boron arsenide (P63/mmc, hexagonal), under biaxial strain of -0.5% in the (0001) plane by rev-vdW-DF2 -> lowest Γ-point phonon frequency excluding acoustic modes (imaginary reported as negative) 25.77 cm^-1
rhombohedral lanthanum aluminum oxide, P = 3 GPa by GGA-PBEsol -> lowest Γ-point phonon frequency excluding acoustic modes (imaginary reported as negative) 26.50 cm^-1, average ε_∞ 4.762 [experiment: LaAlO3 (perovskite, R-3c) at ambient pressure: electronic permittivity = 4.51 (single crystal, FTIR reflectivity with factorized TO-LO fit)]
ordered Sn0.25Si0.75 (R3m, rhombohedral) by GFN1-xTB (tight binding) -> lowest Γ-point phonon frequency excluding acoustic modes (imaginary reported as negative) 57.50 cm^-1
YI3, sheet by PET-MAD-S 1.6 (machine-learned potential) -> lowest Γ-point phonon frequency excluding acoustic modes (imaginary reported as negative) 31.11 cm^-1
ordered Cd0.5Zn0.5O (R3m, rhombohedral) by PET-OMat-S (machine-learned potential) -> lowest Γ-point phonon frequency excluding acoustic modes (imaginary reported as negative) 65.83 cm^-1
Al2Cu (P-3m1, trigonal), +0.5% strain applied along the [1-100] axis by PET-MAD-S 1.6 (machine-learned potential) -> lowest Γ-point phonon frequency excluding acoustic modes (imaginary reported as negative) 156.5 cm^-1
breithauptite (nickel antimonide), -2% strain applied along the [0001] axis by MACE-MPA-0 (machine-learned potential) -> lowest Γ-point phonon frequency excluding acoustic modes (imaginary reported as negative) 123.4 cm^-1
Ga2ScB3N6 (P3m1) by PET-OMat-S (machine-learned potential) -> lowest Γ-point phonon frequency excluding acoustic modes (imaginary reported as negative) -100.4 cm^-1
ordered Sn0.5Ge0.5O (P4/nmm, tetragonal), under biaxial strain of +1.5% in the (001) plane by rVV10 (remark: doubtful) -> lowest Γ-point phonon frequency excluding acoustic modes (imaginary reported as negative) -108.5 cm^-1
ordered Ga0.5Al0.5P (P-4m2, tetragonal), +0.75% strain applied along the [001] axis by GGA-PBEsol -> lowest Γ-point phonon frequency excluding acoustic modes (imaginary reported as negative) 116.8 cm^-1, average ε_∞ 9.467, n_∞ (orientational average) 3.077
Ti2SiGe (Pmmm) by GGA-PBEsol -> lowest Γ-point phonon frequency excluding acoustic modes (imaginary reported as negative) 91.31 cm^-1
ordered Mg0.5Zn0.5SiO3 (R3, rhombohedral) by GGA-PBEsol -> lowest Γ-point phonon frequency excluding acoustic modes (imaginary reported as negative) 150.0 cm^-1
zinc blende silicon carbide, -1.5% strain applied along the [110] axis by GGA-PBE -> lowest Γ-point phonon frequency excluding acoustic modes (imaginary reported as negative) 775.1 cm^-1, average ε_∞ 6.978, n_∞ (orientational average) 2.642 [experiment: unstrained SiC (3C, F-43m): electronic permittivity = 6.38 (infrared transmission), refractive index = 2.7 (at 500 nm)]
TaMoIrAg (Pmm2, orthorhombic) by PET-OMat-S (machine-learned potential) -> lowest Γ-point phonon frequency excluding acoustic modes (imaginary reported as negative) 59.50 cm^-1
Cs2SnBr6 (Fm-3m) by GGA-PBE -> lowest Γ-point phonon frequency excluding acoustic modes (imaginary reported as negative) 20.39 cm^-1
ZrTa2Mo3C6 (P2/m, monoclinic) by PET-MAD-S 1.6 (machine-learned potential) -> lowest Γ-point phonon frequency excluding acoustic modes (imaginary reported as negative) -66.09 cm^-1